At the vdW-DF3-opt2 level, W7Te2S12 (Cm) shows a sliding energy barrier of 1.95 meV/Å². At the r²SCAN level, Sc15Fe8LaS32 (R-3m) shows a ΔEf of -1.7 eV per atom. According to r²SCAN+rVV10, AgNdCl4 (P3) has a ρ of 4.85 g/cm^3 and an energy above the convex hull of competing phases of 19 meV/atom. At the a hybrid's calculation of manganese's light (HSE06 ΔSCF on r²SCAN+U's structure, scaled to measurement) level, HgMg3B6O13 (Cmm2) shows an Eem(Mn²⁺) of 2.36 eV. At the GW (G0W0@r²SCAN) level, V2GaK3O8 (C2) shows a calculated band gap of 6.2 eV. At the r²SCAN level, CuHf3O (Cmcm) shows a V/N of 16 Å^3/atom. At the r²SCAN level, the (10-14) surface of CaSi(BO3)2 (R-3) shows an IP of 7.0 eV. At the r²SCANh level, In2AgCsO4 (P-3m1) shows a calculated Eg^dir of 3.07 eV, a bandgap calculated with spin–orbit coupling (SOC) of 2.11 eV, a ρ of 7.03 g/cm^3 and an energy above the convex hull of competing phases of 54 meV/atom. At the r²SCAN level, a Zr7Hf2N10(0001) slab (R-3m) shows a γ_surf of 0.5 J m⁻². According to r²SCAN+rVV10, an Al2Nb3C(111) slab (P4132) has a γ_surf of 2.7 J m⁻². According to r²SCAN+rVV10, SnCaTe2 (Cmcm) has a net magnetization of 0.0 μB per atom. According to r²SCAN, an Al4Ag2Ti3(010) slab (Cmmm) has a r²SCAN adsorption energy of F of -1.75 eV.